First-principles data

compound, symmetry, case, theory, remark, result, expt.
SnSiO4, C2, -, GGA-PBE, doubtful, hole effective mass mh* harmonically averaged over directions 4.977 mₑ, -
wurtzite SiGe, P63mc, -, WC, -, atomic volume 21 Å3/atom, -
CuAu-ordered GaAlN2, P-4m2, +2% biaxial (001) strain at constant perpendicular cell length, RPBE, -, strain energy per atom 10.85 meV per atom; mean in-plane stress σ∥ (positive = tensile) 7.186 GPa, -
Fe5Ni, Cmmm, -, PET-OMat-S (machine-learned potential), -, atomic volume 12 Å3/atom, -
AgAu2Pt, F-43m, on the lattice of AgAu2In, revPBE, -, density of states within about 0.2 eV of the Fermi energy 0.343 states/eV per atom; Fermi velocity averaged over the Fermi surface 8.546 10⁵ m/s, -
chalcopyrite copper aluminum ditelluride, -, -, DFT-LDA, -, atomic volume 26 Å3/atom, -
W6Cr7, R-3m, -, GGA-PBE, -, a 4.821 Å; c lattice constant 26.64 Å; density ρ 13.63 g/cm³; mean nearest-neighbour distance 2.530 Å, -
HZO (HfZrO4), P-4m2, +1.6% (001) biaxial strain, WC, doubtful, hole effective mass mh* harmonically averaged over directions 1.421 mₑ, -
Si2GeO6, C222, +2.4% biaxial (100) strain at constant perpendicular cell length, GGA-PBEsol, doubtful, hole effective mass mh* harmonically averaged over directions 2.876 mₑ; strain energy per atom 12.59 meV per atom, -
HfZr2VN4, Pmm2, -, HSE06 hybrid DFT, -, maximum local spin moment 2.263 μB, -
Sr2MnFe2O6, C2/m, -, PBE+U, -, atomic volume 14 Å3/atom, -
Ga6AlP2As5, Cm, -, GGA-PBEsol, -, formation energy -0.3 eV per atom, -
manganese(II) oxide (MnO), I-4m2, -, r²SCAN+rVV10, -, maximum local spin moment 3.659 μB, "MnO (rocksalt with rhombohedral distortion below the Neel temperature, Fm-3m): ordered moment = 4.892 μB (for Mn)"
Ga4SeS3, P3m1, "+1.5% biaxial strain in the (0001) plane, other dimensions held", PET-OMat-S+D3(BJ) (machine-learned potential), without LO-TO splitting, highest optical phonon frequency at Γ 336 cm-1, -
In3NAs2, Imm2, -, PBE+D3, -, atomic volume 24 Å3/atom, -
MgO, R-3m, +0.5% biaxial strain in the (0001) plane, GGA-PBE, doubtful, hole effective mass mh* harmonically averaged over directions 1.464 mₑ, -
Cs2AuBiI6, P4/mmm, on the lattice of Cs2AuInI6, r2SCAN meta-GGA, -, mean nearest-neighbour distance 3.163 Å; average distance from the Bi site to its 6 nearest neighbors 2.981 Å, -
NiAl7, I4/mmm, +3.6% biaxial (001) strain at constant perpendicular cell length, MEAM (force field), without LO-TO splitting, highest optical phonon frequency at Γ 350 cm-1, -
SiCO4, P21, +2.4% biaxial (010) strain at constant perpendicular cell length, PBE0@PBE, -, calculated energy band gap 9.2 eV, -
SnSSe, Cm, -1.2% (100) biaxial strain, vdW-DF-C09, -, calculated direct band gap 0.870 eV, -
WRu2Co3, P3m1, -, GGA-PBE, -, net magnetic moment μ 0.6 μB per atom, -
InGaSSe, P-6m2, -, PBE+D3(BJ), -, softest optical mode frequency at q = 0 (negative if unstable) 19.73 cm-1, -
Nb3AlC2, P63/mmc, -0.5% axial strain in the [0001] direction, MACE-MPA-0 (machine-learned potential), -, "strain energy per atom 0.300 meV per atom; uniaxial stress (+ tensile, − compressive) -1.392 GPa", -
anti-Ruddlesden–Popper Ca4As2O, I4/mmm, -, DFT-LDA, -, formation energy -2.0 eV per atom, -